Task: estimate the MACE-MPA-0 (machine-learned potential) result for InLaSi2 (space group P-3m1, trigonal).
Answer: volume 23.6 Å³ per atom

Q: What does HSE06 give for LaBa3 (space group P-6m2, hexagonal)?
A: The volume is 56.4 Å³ per atom.

Task: estimate the HSE06 result for Al2InB2N5 (space group Imm2, orthorhombic).
Answer: volume 9.1 Å³ per atom

Task: estimate the LDA result for K4OBrI (space group I4mm, tetragonal).
Answer: volume 29.9 Å³ per atom

Q: What does r2SCAN+rVV10+SOC give for Al2Cu2Ru (space group Cm, monoclinic)?
A: The volume is 12.9 Å³ per atom.

Q: What does PBEsol give for Hg3ZnS3Te (space group Pm)?
A: The volume is 25.8 Å³ per atom.

Q: What does PBEsol give for Ca3PF3 (space group P21/m, monoclinic)?
A: The volume is 20.2 Å³ per atom.

Task: estimate the rSCAN result for SnPtTi6 (space group Pm-3, cubic).
Answer: volume 16.7 Å³ per atom

Task: estimate the r²SCAN result for MgCd2S3 (space group P3m1) (-2% biaxial strain in the (0001) plane).
Answer: volume 24.0 Å³ per atom

Q: What does HISS give for BiIn2SbS4 (space group P2/m, monoclinic)?
A: The volume is 26.0 Å³ per atom.

Q: What does r²SCAN give for ScHg2AgSe3S (space group Cm, monoclinic)?
A: The volume is 27.6 Å³ per atom.

Task: estimate the r²SCAN result for AgI3 (space group R-3m, rhombohedral).
Answer: volume 39.8 Å³ per atom

Experiment gives Au (P63/mmc) a volume of 17.77 Å³/atom (diffraction).
Task: estimate the HISS result for 2H-Au.
Answer: volume 17.6 Å³ per atom

Task: estimate the r2SCAN+D3(BJ) result for ordered MgSe0.125S0.125Te0.75 (space group Pm, monoclinic) (ε_[010] = +2%, uniaxial).
Answer: volume 30.8 Å³ per atom

Q: What does r2SCAN+SOC give for Sn4CuPd2 (space group R-3m, rhombohedral)?
A: The volume is 20.8 Å³ per atom.

Q: What does r²SCAN give for AlFeVMo (space group P4mm, tetragonal) (remark: doubtful)?
A: The volume is 14.0 Å³ per atom.

Measurements on Al4CO4 (Cmc21) find a volume of 12.46 Å³/atom (diffraction).
Q: What does HSE06 give for Al4CO4 (space group Cmc21, orthorhombic)?
A: The volume is 12.4 Å³ per atom.

Task: estimate the HISS+SOC result for HgCd2SSe2 (space group P3m1, trigonal).
Answer: volume 27.3 Å³ per atom

Q: What does PBEsol give for weberite Sr2Sb2O7 (-2.4% equibiaxial strain in (001))?
A: The volume is 13.2 Å³ per atom.

Q: What does SevenNet-l3i5 (machine-learned potential) give for YPdZn4 (space group R3m)?
A: The volume is 17.2 Å³ per atom.

Q: What does r2SCAN+D3(BJ) give for Hg2MgSeTe2 (space group P3m1, trigonal)?
A: The volume is 32.3 Å³ per atom.

Q: What does r²SCAN give for ordered YFe2Si1.5Ge0.5 (space group Amm2, orthorhombic) (+2.4% equibiaxial strain in (001))?
A: The volume is 15.4 Å³ per atom.

Task: estimate the HSE06 result for CrWV4 (space group P4/mmm, tetragonal).
Answer: volume 13.2 Å³ per atom

Q: What does r²SCAN give for Ni2RuGe3 (space group P4/mmm, tetragonal)?
A: The volume is 13.0 Å³ per atom.

When ZnO (P63mc) is measured, the volume is 11.90 Å³/atom (293 K, diffraction).
Task: estimate the PET-MAD-S 1.6 (machine-learned potential) result for rocksalt ZnO.
Answer: volume 9.7 Å³ per atom

Task: estimate the PBEsol result for TiSc (space group P-3m1, trigonal) (superlattice with 2/2 periodicity).
Answer: volume 19.8 Å³ per atom

Q: What does r2SCAN+D3(BJ)-ATM give for ordered ZrS0.5Se0.5Te (space group P3m1, trigonal) (ε_[11-20] = -1%, uniaxial)?
A: The volume is 27.6 Å³ per atom.

Q: What does PET-OMat-S (machine-learned potential) give for Ag2CdGeS4 (space group I-42m)?
A: The volume is 23.6 Å³ per atom.

Q: What does rev-vdW-DF2 give for HfZr2Se3Te3 (space group P3m1) (at 4.5 GPa)?
A: The volume is 25.2 Å³ per atom.

Task: estimate the PBEsol result for Sr6AsN (space group C2/m, monoclinic).
Answer: volume 38.0 Å³ per atom

As measured, PtZn (P4/mmm) has a volume of 14.40 Å³/atom (diffraction).
Q: What does TM give for L10 PtZn?
A: The volume is 14.0 Å³ per atom.

Task: estimate the r²SCAN result for Mn3Nb2Ta (space group P4/mmm, tetragonal).
Answer: volume 14.2 Å³ per atom